Simulation summary

| compound | space group | case | functional | result | observed |
|---|---|---|---|---|---|
| Ca2 N2 Zn1 | I4/mmm, no. 139 | (001) plane strained biaxially by +2.4%, remaining dimensions unchanged | HSE06@PBE | computed band gap 1.9 eV | unstrained Ca2 N2 Zn1 (crystalline Ca2 N2 Zn1, I4/mmm): band gap = 1.6 eV (powder) |
| B6 Mg2 Ti1 | C2/m, no. 12 | - | PBE | volume 9 Å³ per atom | - |
| Nb1 O4 Ti1 | I-4m2, no. 119 | - | PW91 | net magnetic moment 0.1 μB per atom | - |
| Ag1 Ni1 Pt2 | R-3m, no. 166 | same cell size and shape as NiAgCu2 | WC | mean Fermi velocity 3.675 10⁵ m/s; spin polarisation near the Fermi level -53.83 %; largest spin moment on one atom 0.680 μB | - |